Q: What does DFT-LDA give for GeZnSSe (#187) (at 6 GPa)?
A: The computed E_g is 0.0 eV.

Task: estimate the PBE+U result for FeLiGe₂O₆ (#15).
Answer: magnetic moment per atom 0.0 μB/atom

Q: What does GGA-PBE give for TaSbO₅ (#38)?
A: The directionally averaged hole effective mass (harmonic mean) is 2.034 mₑ and the highest Gamma-point phonon wavenumber of the calculated cell is 961.3 cm⁻¹.

Task: estimate the r²SCAN+rVV10 result for ordered MnSe₀.₂₅Te₀.₇₅ (#99) (biaxial ε_∥ = +0.5%, (001) plane).
Answer: maximum local spin moment 4.031 μB

Q: What does GGA-PBE give for a 2D form of Al₄TeSe₂S (under an in-plane biaxial strain of +3%) (remark: doubtful)?
A: The ionization potential is 5.7 eV.

Q: What does GGA-PBE give for CdZnSSe (P3m1) (-1% biaxial strain in the (0001) plane)?
A: The lattice strain Δd/d_0 of the (0001) planes is 0.701 %.

Q: What does GGA-PBE give for wurtzite ZnS (biaxial ε_∥ = -2.4%, (0001) plane)?
A: The cell volume per atom is 20 Å^3/atom.
Measurements on unstrained ZnS (P63mc) find a volume of 19.81 Å³/atom (diffraction).

Task: estimate the SevenNet-l3i5 (machine-learned potential) result for Fe₃Mn (#187).
Answer: energy relative to the Cmmm phase -74.02 meV atom⁻¹

Task: estimate the GGA-PBEsol result for Si5GeN8 (Cc) (+6.75% shear strain between [001] and [010]) (remark: doubtful).
Answer: directionally averaged hole effective mass (harmonic mean) 1.373 mₑ

Q: What does PET-MAD-S 1.6 (machine-learned potential) give for In₃PAs₂ (#36)?
A: The cell volume per atom is 27 Å^3/atom.

Q: What does GGA-PBEsol give for AlGaIn₂O₆ (#8)?
A: The unit cell dimension a is 12.08 Å, the lattice parameter b is 3.169 Å, the lattice parameter c is 5.977 Å, the calculated density is 6.175 g/cm3, the ⟨d_NN⟩ is 1.927 Å and the conventional unit cell angle β is 96.86 deg.

Q: What does MACE-MPA-0 (machine-learned potential) give for Cu₇InO₄ (#12) (biaxial ε_∥ = -1%, (001) plane) (remark: without LO-TO splitting)?
A: The maximum zone-center phonon frequency (no LO-TO splitting) is 632 cm⁻¹.